r²SCAN run on FeMnAs [Pnma] finished: highest magnetic moment on any atom = 3.79 Bohr magnetons, μ_0M_s = 0.00 T, magnitude of the spin polarization at the Fermi level = 0.0 %, energy gain of the FM state over the most stable alternative spin configuration = -19 meV per magnetic atom; vs lab value: FeMnAs (P4/nmm): ordered moment 3.6 μB (for Mn, neutron diffraction)
r²SCAN run on Ni3Mn2La [P6/mmm] (remark: the magnetic order is undecided) finished: highest magnetic moment on any atom = 3.68 Bohr magnetons, μ_0M_s = 1.06 T, magnitude of the spin polarization at the Fermi level = 34 %, energy gain of the FM state over the most stable alternative spin configuration = 2 meV per magnetic atom
r²SCAN+rVV10 run on CuCs2O2 [Immm] finished: highest magnetic moment on any atom = 0.53 Bohr magnetons, μ_0M_s = 0.00 T, energy gain of the FM state over the most stable alternative spin configuration = -16.7 meV per magnetic atom
r²SCAN run on FeKO3 [Pm-3m] finished: highest magnetic moment on any atom = 2.86 Bohr magnetons, μ_0M_s = 0.92 T, magnitude of the spin polarization at the Fermi level = 50 %, energy gain of the FM state over the most stable alternative spin configuration = 144.3 meV per magnetic atom
r²SCAN run on KMn2F6 [C2] (remark: the magnetic order is undecided) finished: highest magnetic moment on any atom = 4.07 Bohr magnetons, μ_0M_s = 0.79 T, energy gain of the FM state over the most stable alternative spin configuration = 1 meV per magnetic atom
r²SCAN run on ZnCa3N4 [P4/mmm] finished: highest magnetic moment on any atom = 0.26 Bohr magnetons, μ_0M_s = 0.00 T, magnitude of the spin polarization at the Fermi level = 0.0 %, energy gain of the FM state over the most stable alternative spin configuration = -45 meV per magnetic atom
r²SCAN+U+rVV10 run on iron(II) fluoride (FeF2) [P2/m] finished: highest magnetic moment on any atom = 3.47 Bohr magnetons, μ_0M_s = 0.64 T, energy gain of the FM state over the most stable alternative spin configuration = -10 meV per magnetic atom; vs lab value: FeF2 (P42/mnm): ordered moment 4.05 μB (for Fe, at a low temperature); FeF2 (amorphous): saturation moment per atom 1.3 μB (film, approximate; saturated at high field, below 21 K, magnetization)
r²SCAN+U run on KPdCrF6 [R3] finished: highest magnetic moment on any atom = 2.45 Bohr magnetons, μ_0M_s = 0.00 T
r²SCAN+rVV10 run on Co4Ta7B7Te2 [Cm] (remark: the magnetic order is undecided) finished: highest magnetic moment on any atom = 0.44 Bohr magnetons
r²SCAN+U+rVV10 run on Cr2RbCl6 [Cm] (remark: the magnetic order is undecided) finished: highest magnetic moment on any atom = 3.40 Bohr magnetons, μ_0M_s = 0.00 T, energy gain of the FM state over the most stable alternative spin configuration = -40 meV per magnetic atom
r²SCAN run on Ag5Fe3Ga2S10 [Pm] finished: highest magnetic moment on any atom = 3.44 Bohr magnetons, μ_0M_s = 0.00 T, energy gain of the FM state over the most stable alternative spin configuration = -406 meV per magnetic atom
r²SCAN run on SnMgGd [I4/mmm] finished: highest magnetic moment on any atom = 7.21 Bohr magnetons, μ_0M_s = 0.00 T, magnitude of the spin polarization at the Fermi level = 0.0 %, energy gain of the FM state over the most stable alternative spin configuration = -25 meV per magnetic atom
r²SCAN+rVV10 run on V2KOF5 [Imma] finished: highest magnetic moment on any atom = 1.84 Bohr magnetons, μ_0M_s = 0.35 T, magnitude of the spin polarization at the Fermi level = 100 %, energy gain of the FM state over the most stable alternative spin configuration = 6 meV per magnetic atom
r²SCAN run on GdAuPb [F-43m] finished: highest magnetic moment on any atom = 7.08 Bohr magnetons, μ_0M_s = 0.00 T, magnitude of the spin polarization at the Fermi level = 0.0 %, energy gain of the FM state over the most stable alternative spin configuration = -16 meV per magnetic atom
r²SCAN+rVV10 run on α-cobalt(II) iodide finished: highest magnetic moment on any atom = 2.51 Bohr magnetons, μ_0M_s = 0.00 T, energy gain of the FM state over the most stable alternative spin configuration = -9 meV per magnetic atom
r²SCAN run on Mn2NiRaO6 [Cmcm] (remark: the magnetic order is undecided) finished: highest magnetic moment on any atom = 2.53 Bohr magnetons, μ_0M_s = 0.34 T, energy gain of the FM state over the most stable alternative spin configuration = -30 meV per magnetic atom